Calculated properties

[DFT (PBEsol)] zincblende CdTe, +0.5% biaxial strain in the (001) plane: average volume per atom = 34.3 A^3/atom [lab value: unstrained CdTe (F-43m): volume 34.01 Å³/atom (diffraction)]